Calculated properties

formula	space group	system	functional	remark	result	lab value
KTlAl2F8	Cmmm, No. 65	biaxial ε_∥ = -1%, (001) plane	PBEsol	-	electron effective mass m* 0.73 m_e	-
Nb3ZrO8	I-42m, No. 121	-	PBE	doubtful: it includes the strain energy of another functional's geometry	enthalpy of formation -2.56 eV per atom	-
Sc2Ni2N3Cl3	P-6m2, No. 187	-	PBE	-	mean atomic volume 15.2 Å3/atom	-
molybdenum	-	ε_biax = +1.5% in the (001) plane, all other strains zero	PBE	-	calculated band gap E_g 0.00 eV	unstrained Mo (Im-3m): band gap = 0 eV (a metal, no gap)
InAl2AsSb2	Cm, No. 8	-	HSE06@PBE	-	calculated band gap E_g 1.22 eV	-
CoCuAl2	P4/mmm	at 4 GPa	SevenNet-l3i5 (machine-learned potential)	doubtful: it relaxed to a cell whose proportions differ from the given one's by over 8%; without LO-TO splitting	ω_max(Γ) 339 cm^-1	-
HfSi2O6	C2, No. 5	biaxial ε_∥ = +0.8%, (001) plane	PBE	-	distance from silicon to the furthest atom in its first coordination sphere 1.640 Å; lattice strain Δd/d_0 of the (001) planes -0.400 %	-
ThHf2O6	C2/m, No. 12	-	r²SCAN	-	ρ 8.694 g/cm³; mean nearest-neighbour distance 2.057 Å; a-axis lattice constant 10.58 Å; lattice constant b 3.940 Å; length of lattice vector c 7.238 Å; conventional unit cell angle β 119.8 degrees	-